Within PBEsol, YScInN3 [I4mm] (remark: without LO-TO splitting) is found to have a highest phonon wavenumber at q = 0 (without LO–TO splitting) of 576 cm^-1.
CuAl2-type AgIn2 was studied in PBEsol (remark: without LO-TO splitting), where its highest phonon wavenumber at q = 0 (without LO–TO splitting) equals 173 cm^-1.
Within PET-OMat-S (machine-learned potential), AlCTiW [No. 186] (remark: without LO-TO splitting) is found to have a highest phonon wavenumber at q = 0 (without LO–TO splitting) of 670 cm^-1.
NbRu3Al2 [P-3m1] was studied in PBEsol (remark: without LO-TO splitting), where its highest phonon wavenumber at q = 0 (without LO–TO splitting) equals 331 cm^-1.
Within PET-OMAD-S (machine-learned potential), InAl2N3 [P3m1] (remark: without LO-TO splitting) is found to have a highest phonon wavenumber at q = 0 (without LO–TO splitting) of 777 cm^-1.
hcp Cd [P63/mmc] (+1.6% uniaxial strain along [0001]) was studied in r2SCAN (remark: without LO-TO splitting), where its highest phonon wavenumber at q = 0 (without LO–TO splitting) equals 78 cm^-1.
Within PBEsol, LuTl3 [Pm-3m] (remark: without LO-TO splitting) is found to have a highest phonon wavenumber at q = 0 (without LO–TO splitting) of 105 cm^-1.
GaLiSb [No. 194] was studied in PET-OMAD-S (machine-learned potential) (remark: without LO-TO splitting), where its highest phonon wavenumber at q = 0 (without LO–TO splitting) equals 330 cm^-1.
purple plague (Al2Au) (-0.8% (110) biaxial strain) was studied in EAM (force field) (remark: without LO-TO splitting), where its highest phonon wavenumber at q = 0 (without LO–TO splitting) equals 196 cm^-1.
Within PBEsol, In [No. 64] (remark: without LO-TO splitting) is found to have a highest phonon wavenumber at q = 0 (without LO–TO splitting) of 159 cm^-1.
Within PET-OMAD-S (machine-learned potential), GaAl2N3 [I-4m2] (remark: without LO-TO splitting) is found to have a highest phonon wavenumber at q = 0 (without LO–TO splitting) of 759 cm^-1.
Within MACE-MPA-0 (machine-learned potential), D022 Al3V (-2.4% strain along [110], no Poisson relaxation) (remark: without LO-TO splitting) is found to have a highest phonon wavenumber at q = 0 (without LO–TO splitting) of 369 cm^-1.
Experimentally, Li2S (Fm-3m) at ambient pressure has a highest zone-centre phonon of 373 cm⁻¹ (powder, Raman spectroscopy). cubic Li2S (under 15 GPa) was studied in PBEsol (remark: without LO-TO splitting), where its highest phonon wavenumber at q = 0 (without LO–TO splitting) equals 509 cm^-1.
Within PBEsol, rock-salt NTi (remark: without LO-TO splitting) is found to have a highest phonon wavenumber at q = 0 (without LO–TO splitting) of 534 cm^-1.
Al2AsSb [P-4m2] (+2% biaxial strain in the (001) plane, other dimensions held) was studied in PBEsol (remark: without LO-TO splitting), where its highest phonon wavenumber at q = 0 (without LO–TO splitting) equals 340 cm^-1.
Al2CuNi [No. 123] was studied in r2SCAN (remark: without LO-TO splitting), where its highest phonon wavenumber at q = 0 (without LO–TO splitting) equals 362 cm^-1.
B1 CTi was studied in PBEsol (remark: without LO-TO splitting), where its highest phonon wavenumber at q = 0 (without LO–TO splitting) equals 541 cm^-1.
Within RPBE, ordered In0.5Al0.5P [No. 156] (keeping the GaAlP2 lattice) (remark: without LO-TO splitting) is found to have a highest phonon wavenumber at q = 0 (without LO–TO splitting) of 454 cm^-1.
NScTi2 [No. 194] was studied in PBEsol (remark: without LO-TO splitting), where its highest phonon wavenumber at q = 0 (without LO–TO splitting) equals 566 cm^-1.
CdCS3 [R-3c] was studied in SevenNet-l3i5 (machine-learned potential) (remark: without LO-TO splitting), where its highest phonon wavenumber at q = 0 (without LO–TO splitting) equals 782 cm^-1.
Within SevenNet-l3i5 (machine-learned potential), Pt2Si [No. 139] ([100]–[001] shear strain: +2.25%) (remark: doubtful: this method may have relaxed the cell to another structure than the given one; without LO-TO splitting) is found to have a highest phonon wavenumber at q = 0 (without LO–TO splitting) of 295 cm^-1.
Within PBEsol, hcp Re (+1.5% (10-10) biaxial strain) (remark: without LO-TO splitting) is found to have a highest phonon wavenumber at q = 0 (without LO–TO splitting) of 120 cm^-1.
Heusler Pd2SnTi [No. 225] was studied in PBEsol (remark: without LO-TO splitting), where its highest phonon wavenumber at q = 0 (without LO–TO splitting) equals 180 cm^-1.
Within EAM (force field), AlCuPt2 [No. 123] (remark: doubtful: it relaxed to a cell whose proportions differ from the given one's by over 8%; without LO-TO splitting) is found to have a highest phonon wavenumber at q = 0 (without LO–TO splitting) of 300 cm^-1.